With PBE, we obtain for the CoFe$_{2}$Mn (010) surface in Imm2, no. 44 (4.0 Å thick film) a largest atomic spin magnetic moment of 3.328 Bohr magnetons.
Calculations on Sr2ZrMnO6 in P4/mmm with PW91 (remark: not the ground state) yield a largest atomic spin magnetic moment of 2.747 Bohr magnetons.
With WC, we obtain for HgMnO3 in Pm-3m a largest atomic spin magnetic moment of 2.480 Bohr magnetons.
Calculations on Fe$_{2}$TeSO$_{8}$F$_{2}$ in C2, no. 5 with PBE0 (remark: not the ground state) yield a largest atomic spin magnetic moment of 4.085 Bohr magnetons.
Calculations on CrNaSSe in R3m, no. 160 with LDA yield a largest atomic spin magnetic moment of 2.955 Bohr magnetons.
With rev-vdW-DF2, we obtain for a neutral Sb-on-Ni antisite ($\mathrm{Sb_{Ni}}$) in Ni$_{2}$SbPS$_{6}$ in P31m, no. 157 (periodic cell with 30 atoms) a largest atomic spin magnetic moment of 0.480 Bohr magnetons.
Calculations on a nanosheet of BiI3-type VBr$_{3}$ (1 ML) with HSE06 yield a largest atomic spin magnetic moment of 1.942 Bohr magnetons.
Calculations on the (010) surface of Fe3Co2 in Fmmm (4.0 Å film) with PBEsol yield a largest atomic spin magnetic moment of 2.830 Bohr magnetons.
With PBE, we obtain for the CrNaSe$_{2}$ (11$\bar{2}$0) surface in R$\bar{3}$m, no. 166 (7.6 Å thick film) a largest atomic spin magnetic moment of 2.876 Bohr magnetons.
With MS2, we obtain for a nanosheet of CdCl2-type CoCl$_{2}$ in R$\bar{3}$m, no. 166 (1 ML) a largest atomic spin magnetic moment of 2.546 Bohr magnetons.
Calculations on a neutral Li-site vacancy ($\mathrm{V_{Li}}$) (next to 6 Li and 4 N) in Nb$_{2}$Li$_{16}$N$_{8}$O in R$\bar{3}$, no. 148 (periodic cell with 27 atoms) with PBE yield a largest atomic spin magnetic moment of 0.164 Bohr magnetons.
Calculations on a neutral Cd interstitial ($\mathrm{Cd_{i}}$) in Cd$_{3}$S$_{2}$Se in P3m1, no. 156 (periodic cell with 24 atoms) with r2SCAN+rVV10 yield a largest atomic spin magnetic moment of 0.000 Bohr magnetons.
Calculations on O-site P ($\mathrm{P_{O}}$) (next to 1 Ga and 3 In) in ZnGaInO$_{4}$ in R3m, no. 160 (site fraction 1/16) with PBE yield a largest atomic spin magnetic moment of 0.269 Bohr magnetons.
Calculations on V$_{2}$TiHfO$_{8}$ in Cm, no. 8 with HSE06 yield a largest atomic spin magnetic moment of 0.789 Bohr magnetons.
Calculations on CrSiTe3 in R-3 with HSE06 yield a largest atomic spin magnetic moment of 3.483 Bohr magnetons. When CrSiTe3 (R-3) is measured, the ordered moment is 2.8 μB (rhombohedral van der Waals layered, single crystal, for Cr, 2 K, isothermal magnetization).
Calculations on the CrAgTe$_{2}$ (11$\bar{2}$0) surface in R3m, no. 160 (6.2 Å thick film) with LDA yield a largest atomic spin magnetic moment of 3.584 Bohr magnetons.
With LDA, we obtain for a nanosheet of GaFeCl$_{6}$ in R3, no. 146 (1 ML) (remark: doubtful: the cells may be in different spin or electronic states, so their differences needn't come from the stated change) a largest atomic spin magnetic moment of 3.721 Bohr magnetons.
Calculations on VLi$_{6}$Br$_{7}$Cl in I4mm, no. 107 with rSCAN yield a largest atomic spin magnetic moment of 2.659 Bohr magnetons.
With PBEsol, we obtain for MnFeC2O6 in R-3 (remark: not the ground state) a largest atomic spin magnetic moment of 4.158 Bohr magnetons.
With PBE, we obtain for Ba2MnMoO6 in I4/mmm (remark: doubtful: the moment doesn't fit the electron count, so bands are partly filled on this k-mesh) a largest atomic spin magnetic moment of 4.272 Bohr magnetons. Experiment gives Ba2MnMoO6 (Fm-3m) an ordered moment of 3.87 μB (for Mn, 1.5 K, neutron powder diffraction).
With HSE06, we obtain for V2TaNbO8 in C222 a largest atomic spin magnetic moment of 1.867 Bohr magnetons.
Calculations on Fe$_{2}$LaSrO$_{6}$ in R32, no. 155 with HSEsol yield a largest atomic spin magnetic moment of 3.701 Bohr magnetons.
Calculations on AsFe$_{2}$SbO$_{6}$ in R3m, no. 160 with PBE yield a largest atomic spin magnetic moment of 3.774 Bohr magnetons.
Calculations on the MnSTe (100) surface in Pca2$_{1}$, no. 29 (5.9 Å thick film) with PBEsol yield a largest atomic spin magnetic moment of 3.037 Bohr magnetons.
With r2SCAN, we obtain for NbTaCr$_{2}$O$_{8}$ in Imm2, no. 44 a largest atomic spin magnetic moment of 2.825 Bohr magnetons.
Calculations on O-site N ($\mathrm{N_{O}}$) (site 1 of 4) in CuCdMg$_{4}$O$_{6}$ in P2/m, no. 10 (with 8.33% nitrogen) with LDA yield a largest atomic spin magnetic moment of 0.631 Bohr magnetons.
With HSE06, we obtain for Te-site Bi ($\mathrm{Bi_{Te}}$) in ZnHgSeTe in R3m, no. 160 (site fraction 1/7) a largest atomic spin magnetic moment of 0.440 Bohr magnetons.
With PBEsol, we obtain for a slab cut parallel to the (010) plane of MnCrAs$_{2}$ (~12 Å thick, indexed on the ordered crystal's axes, outermost Cr replaced by Mo) (remark: doubtful) a largest atomic spin magnetic moment of 1.909 Bohr magnetons.
With HSE06, we obtain for V$_{3}$TiO$_{8}$ in P2/m, no. 10 a largest atomic spin magnetic moment of 0.853 Bohr magnetons.
With PBEsol, we obtain for K6MnO4 in P63mc a largest atomic spin magnetic moment of 3.553 Bohr magnetons.
With LDA, we obtain for FeCrBr$_{6}$ in R3, no. 146 (remark: not the ground state) a largest atomic spin magnetic moment of 3.709 Bohr magnetons.
With HSE06, we obtain for Mg substituting for Ga in GaAl2As3 in P3m1 (1 in 4) (remark: doubtful) a largest atomic spin magnetic moment of 0.000 Bohr magnetons.